First-principles data

With HSE06@PBE, we obtain for rhombohedral Ru₄GeSi₃ (R3) (uniaxial strain ∥ [0001]: +2.4%) (remark: doubtful: the step to a band edge, which was taken from another method's bands, may not hold here) a calculated smallest direct gap of 0.340 eV.

Calculations on pyrite-type MgTe2 (Pa-3) (+0.75% biaxial strain in the (111) plane) with revPBE yield a calculated smallest direct gap of 1.169 eV.

With DFT (LDA), we obtain for orthorhombic ZnBaOS (Cmcm) (uniaxial strain ∥ [100]: -3%) a calculated smallest direct gap of 2.536 eV.

Calculations on rhombohedral Mo₂Ta₂O₁₁ (R-3m) (uniaxial strain ∥ [11-20]: +1.5%) with DFT (LDA) yield a calculated smallest direct gap of 2.395 eV.

With GW (G0W0@PBE), we obtain for tetragonal BeO (P4₂/mnm) ((001)-plane biaxial strain: +2%, cell clamped out of plane) a calculated smallest direct gap of 9.595 eV. As measured, unstrained BeO (wurtzite, P63mc) has a band gap of 10.6 eV.

With r2SCAN+rVV10, we obtain for monoclinic Ge₄SSe₃ (Pm) a calculated smallest direct gap of 1.116 eV.

Calculations on orthorhombic TiHf₃O₈ (Cmmm) with LAK yield a calculated smallest direct gap of 2.209 eV.

With DFT-PBEsol, we obtain for rhombohedral In₂AlScO₆ (R3) (uniaxial strain ∥ [0001]: -4.5%, transverse dimensions constant) a calculated smallest direct gap of 2.680 eV.